Computed values

scandium copper silicide (ScCuSi) (No. 62) (wavelength: 633, thickness: 10) was studied in DFT (PBE), where its lowest plasma energy Ep over electric-field directions equals 1.54 eV, its R at 633 nm equals 54 %, its plasmonic quality factor −ε1/ε2 at 633 nm equals 0.00, its CIE L* equals 76, its color coordinate a* equals 3 and its CIE b* equals 4. TaTc (Pm-3m) was studied in phonons alone in r2SCAN, at 300 K, where its 300 K mean free path of conduction electrons equals 49.0 nm. zinc molybdenum oxide (Zn2Mo3O8) (No. 186) was studied in r2SCAN with independent particles and HSE06's gap, where its high-frequency dielectric constant ε∞ in the independent-particle approximation equals 6.70, its Abbe value equals 9.4, its difference in optical absorption threshold between polarizations equals 0.09 eV, its maximum theoretical power conversion efficiency (PCE) of a solar absorber layer 500 nm thick equals 5.5 % and its α(589 nm) equals 0.00 per μm. When ScN (Fm-3m) is measured, the volume is 10.94 Å³/atom (diffraction). rock-salt ScN (Fm-3m) was studied in r2SCAN meta-GGA, where its V/N equals 11 Å³ per atom. LiSiON (Pnma) was studied in r2SCAN meta-GGA, where its density ρ equals 2.77 g/cm³, its E_hull (compound itself excluded from the hull) equals 48 meV per atom and its E_coh equals 5.46 eV per atom. magnesium indium selenide (No. 82) was studied in r2SCAN+rVV10, where its V/N equals 28 Å³ per atom. Li10O10PbSi2 (No. 12) was studied in r2SCAN meta-GGA, where its ε_elec from r2SCAN equals 3.05. Within r2SCAN meta-GGA, NaBP2O7 (Pcca) is found to have a V/N of 14 Å³ per atom. Within r2SCAN meta-GGA, NaAg2Cl3 (I4/mmm) is found to have a density ρ of 4.44 g/cm³, an E_hull (compound itself excluded from the hull) of 1 meV per atom and an E_coh of 2.91 eV per atom. Experiment gives YCuP2 (Cmme) a volume of 17.13 Å³/atom (diffraction). yttrium copper phosphide (YCuP2) (No. 11) was studied in r2SCAN meta-GGA, where its V/N equals 17 Å³ per atom. Within r2SCAN+D4, silver zirconium bromide (Ag2ZrBr6) (No. 148) is found to have a mh* along the lightest direction of 2.22 m_e, a largest principal effective mass of holes of 9.88 m_e, a splitting between the top two valence bands at the VBM of 0.24 eV and an average in-plane mh* of 2.22 m_e. Within r2SCAN meta-GGA, rubidium thallium gallium fluoride (RbTl2GaF6) (No. 225) is found to have a magnetization M of 0.0 μB/atom. Within r2SCAN meta-GGA, K3BaMgSn intermetallic (No. 156) is found to have a density ρ of 1.88 g/cm³, an E_hull (compound itself excluded from the hull) of 67 meV per atom, an E_coh of 1.88 eV per atom and a D(EF) of 0.38 per eV per atom. Within r2SCAN meta-GGA, F6KLiSi (No. 149) is found to have a magnetization M of 0.0 μB/atom. Within r2SCAN, from the optical spectrum, Cu3Te2 (P4mm) is found to have a plasma frequency ωp of the free electrons of 3.76 eV. Li5La3 (P4/mmm) was studied in DFT (PBEsol), where its logarithmic average phonon frequency ω_log equals 7.9 meV, its London magnetic penetration depth of the defect-free crystal equals 72 nm, its clean-limit coherence length equals 64 nm, its spread of SC gap Δ(k) over the FS equals 70 % and its λ⟨ω²⟩ equals 116 meV². Within r2SCAN+rVV10, cesium palladium arsenide (Cs2PdAs2) (No. 63) is found to have a computed smallest direct gap of 1.08 eV. SeTeZr (No. 156) was studied in rev-vdW-DF2, where its density ρ equals 5.97 g/cm³, its E_hull (compound itself excluded from the hull) equals 2 meV per atom and its D(EF) equals 0.23 per eV per atom. Within DFT (PBEsol), sodium magnesium phosphide (Na2MgP) (No. 129) is found to have a resistivity of a square wire of width 8 nm at 300 K of 38.4 μΩ cm. sodium aluminum telluride (NaAlTe2) (No. 140) was studied in r2SCAN+rVV10, where its density ρ equals 4.42 g/cm³, its E_hull (compound itself excluded from the hull) equals -5 meV per atom and its E_coh equals 3.28 eV per atom. Within r2SCAN+rVV10, potassium beryllium fluoride (K3Be2F7) (No. 15) (without spin polarization) is found to have a V/N of 14 Å³ per atom. Zr7Zn intermetallic (No. 35) was studied in DFT (PBEsol), where its spin polarization of the current (negative for minority spin) equals 0.0 %. Within r2SCAN meta-GGA, K2HfB6O12 (R-3) is found to have a computed smallest direct gap of 6.41 eV. Within r2SCAN meta-GGA, LaCdTl intermetallic (No. 186) is found to have a V/N of 28 Å³ per atom. magnesium cadmium oxide (MgCdO2) (No. 166) (start: r²SCAN) was studied in GW (G₀W₀@r2SCAN), where its computed bandgap equals 3.4 eV. BCu2GaSe4 (No. 82) was studied in r2SCAN meta-GGA, where its electron effective mass m* equals 0.15 m_e. potassium cobalt oxide (K3CoO4) (No. 121) was studied in r2SCAN+U, where its V/N equals 18 Å³ per atom. calcium thiocyanate (No. 12) was studied in TASK, where its computed difference between the minimum direct gap and the fundamental gap with the TASK functional equals 0.26 eV. calcium titanium oxide (Ca2TiO4) (No. 26) was studied in r2SCAN meta-GGA, where its electron effective mass m* equals 0.86 m_e. Rb3AuGa8 intermetallic (No. 119) was studied in r2SCAN meta-GGA, where its density ρ equals 5.68 g/cm³, its E_hull (compound itself excluded from the hull) equals 7 meV per atom, its E_coh equals 2.61 eV per atom and its D(EF) equals 0.21 per eV per atom. InPb2Bi intermetallic (No. 166) was studied in r2SCAN meta-GGA, where its heat of formation equals 0.1 eV per atom. Br4MgTe2Y2 (No. 12) was studied in r2SCAN meta-GGA, where its magnetization M equals 0.0 μB/atom.